According to r2SCAN, NiCoRuGe6 (space group P3m1, trigonal) has a DOS within ~0.2 eV of EF of 0.453 states/eV per atom.
Experimentally, SnSSe (alloy, P-3m1) has a band gap of 1.59 eV (nanostructure, diffuse reflectance). According to r2SCAN+D3(BJ), substitutional As on the Se site (AsSe) in SnSSe (space group P63mc, hexagonal) (ε_biaxial = +0.75%, strain plane (0001) in the ordered-cell basis, doping level 1/8) (remark: doubtful: the moment doesn't fit the electron count, so bands are partly filled on this k-mesh) has a calculated largest energy gap near the Fermi level of 0.253 eV and a calculated E_gap (HOMO-LUMO) of 0.000 eV.
According to r2SCAN, Pb3HgNa4Li8 (space group Pm-3m, cubic) has a formation enthalpy of -0.32 eV/atom.
At the PBE level, the Al6WTi(010) surface (space group C2/m, monoclinic) (9.5 Å thin film) shows a DOS within ~0.2 eV of EF of 0.529 states/eV per atom.
Measurements on ZrN (Fm-3m) find a work function of 3.9 eV. At the PBEsol level, the rocksalt zirconium mononitride(001) surface (6.8 Å thin film) (remark: doubtful) shows a work function Φ of 2.24 eV.
At the WC level, In2ScYN4 (space group Pmmm, orthorhombic) shows a calculated E_gap (HOMO-LUMO) of 0.000 eV.
According to PET-OMAD-S (machine-learned potential), the CdCaAsBr(11-20) surface (space group P-6m2, hexagonal) (9.6 Å thin film) has a surface energy γ of 0.11 J/m2.
Experiment gives bulk ZnSnSb2 (I-42d) a band gap of 0.4 eV. At the HSEsol level, the (110) surface of ZnSnSb2 (space group I-42d) (6.7 Å film) (remark: doubtful: the gap is so narrow that the bands may be crossed or inverted) shows a calculated Eg (direct) of 0.648 eV.
At the PBE+D3(BJ) level, Br substituting for S (site 3 of 3) in W2S3Te (space group P3m1) (1 in 12) shows a substitutional energy of 1.82 eV.
At the PBEsol level, N substituting for O in spinel CdGa2O4 (space group Fd-3m) (3.12% N) shows a length of lattice vector a of 8.643 Å, a mean dopant-site bond length (CN = 4) of 2.035 Å and a ΔV_atom/V_atom of 0.203 %.
At the PBE level, RhAl (rhodium aluminide) (space group R-3m, rhombohedral) (remark: doubtful) shows a DOS within ~0.4 eV of EF of 0.301 states/eV per atom.
According to PBEsol, the (001) surface of Si (space group C2/m) (20.4 Å film, hydrogen-capped) has a slab thickness between the outermost non-H nuclei of 20.41 Å and a smallest separation between two non-hydrogen atoms of 2.316 Å.